First-principles data

With PET-OMAD-S (machine-learned potential), we obtain for ScRhCu4 (F-43m) a formation energy from the elements of -0.29 eV atom⁻¹.

Calculations on GdSbO<sub>4</sub> (P2/c) with PBEsol+SOC yield a conduction-band effective mass of 0.39 m₀.

With HSE06 hybrid DFT, we obtain for Zr<sub>3</sub>Cu<sub>2</sub> (I4/mmm) (P = 4 GPa) an atomic volume of 18.0 Å^3/atom.

Calculations on SrNi<sub>2</sub>Zn<sub>2</sub> (Fmmm) with r2SCAN meta-GGA yield a D(E) averaged from about 0.4 eV below to about 0.4 eV above E<sub>F</sub> of 0.495 states/eV per atom and a max. Γ phonon freq. (computed cell) of 219.9 1/cm.

With r2SCAN meta-GGA, we obtain for SrMgAg (P4/nmm) a D(E) averaged from about 0.2 eV below to about 0.2 eV above E<sub>F</sub> of 0.620 states/eV per atom, an intraband plasma frequency ω<sub>p</sub> (isotropic average) of 5.072 eV, an unscreened plasma energy in the basal plane of 5.719 eV, an intraband plasma frequency ω<sub>p</sub> (E ∥ c) of 3.428 eV, a directionally averaged resistivity–mean free path product of 13.67 10⁻¹⁶ Ω m² and a basal-plane ρλ of 11.06 10⁻¹⁶ Ω m².

With DFT (PBEsol), we obtain for GaAl4PSb4 (R3m) (remark: doubtful: the gap is so narrow that the bands may be crossed or inverted) a calculated minimum direct energy gap of 0.141 eV.

Calculations on NbWTiC<sub>3</sub> (P3m1) with HSE06 hybrid DFT yield an atomic volume of 13.1 Å^3/atom.

Calculations on NbTiN (P4/nmm) with SevenNet-l3i5 (machine-learned potential) (remark: without LO-TO splitting) yield an ω<sub>max</sub>(Γ) of 525 1/cm.

With SevenNet-l3i5 (machine-learned potential), we obtain for Y<sub>2</sub>CrN (R-3m) an atomic volume of 20.2 Å^3/atom.

With r2SCAN meta-GGA, we obtain for CsBe<sub>4</sub>P<sub>3</sub> (P4/mmm) (under uniaxial strain of +2% in the [100] direction) an elastic strain energy of 3.081 meV per atom and a uniaxial stress (+ tensile, − compressive) of 2.836 GPa.

Calculations on Cs<sub>3</sub>KPt<sub>2</sub>H<sub>4</sub> (P-4m2) with DFT-LDA yield a conduction-band effective mass of 0.64 m₀.

With DFT (PBEsol), we obtain for MgMnC<sub>2</sub>O<sub>6</sub> (R-3) ((10-10) plane strained biaxially by -0.5%) a frequency of the lowest Γ-point optical mode (negative values denote imaginary frequencies) of 170.9 1/cm.

Calculations on YGeBi (Cmcm) with HSEsol yield an atomic volume of 24.6 Å^3/atom.

With HSE06 hybrid DFT, we obtain for tetragonal WO<sub>3</sub> (P4/ncc) a frequency of the lowest Γ-point optical mode (negative values denote imaginary frequencies) of -160.9 1/cm.

With PET-MAD-S 1.6 (machine-learned potential), we obtain for La2Ir2GeSi (P4mm) an elastic tensor component C<sub>44</sub> of 36.26 GPa, a VRH Poisson's ratio of 0.187, a longitudinal sound speed in the polycrystalline material of 3.431 km s⁻¹, a polycrystalline transverse sound velocity of 2.129 km s⁻¹ and a Θ<sub>D</sub> (elastic) of 249.0 K.

Calculations on In<sub>3</sub>GaSe<sub>4</sub>I<sub>4</sub> (P1) with HSE06+D3(BJ) yield a reciprocal of the direction-averaged inverse hole effective mass of 0.510 m₀, a VRH shear modulus G of 9.60 GPa, a VRH Young's modulus of 24.73 GPa, a max. Γ phonon freq. (computed cell) of 260.2 1/cm, a mixing energy relative to GaSeI and InSeI in the C2/m structure of 3.329 meV per atom and a VRH Poisson's ratio of 0.288.

Calculations on YCuS<sub>2</sub> (P2/m) with PET-OMat-S (machine-learned potential) yield a frequency of the lowest Γ-point optical mode (negative values denote imaginary frequencies) of 84.24 1/cm, a lattice thermal conductivity at room temperature, averaged over x, y and z of 2.349 W/(m·K) and an average κ<sub>L</sub> at room temperature (isotopically pure) of 2.355 W/(m·K).

With SevenNet-l3i5 (machine-learned potential), we obtain for Li2MgTiSe4 (I-4) a frequency of the lowest Γ-point optical mode (negative values denote imaginary frequencies) of 56.72 1/cm.

Calculations on frankdicksonite (BaF<sub>2</sub>) with HSE06 hybrid DFT yield a calculated band-gap energy of 8.78 eV. In the lab, it shows a band gap of 10.6 eV (probably a direct gap, at 298 K, by two-photon absorption).

Calculations on Cu<sub>2</sub>VTe<sub>2</sub>S<sub>2</sub> (Cmm2) with HSE06+D3(BJ) yield an atomic volume of 22.0 Å^3/atom.

With PET-OMAD-S (machine-learned potential), we obtain for orthorhombic NiSi (Pnma) (under uniaxial strain of -1% in the [001] direction) an atomic volume of 11.8 Å^3/atom. When unstrained NiSi (Pnma) is measured, the volume is 12.09 Å³/atom (diffraction).

With r²SCAN+D3(BJ), we obtain for Pt<sub>3</sub>TeSe<sub>5</sub> (P3m1) an atomic volume of 21.4 Å^3/atom.

Calculations on RbNaAuBi (Ama2) with HSE06 hybrid DFT yield a calculated minimum direct energy gap of 1.130 eV.

Calculations on IrAl<sub>2</sub> (Fm-3m) with DFT (PBEsol) yield a formation energy from the elements of -0.66 eV atom⁻¹.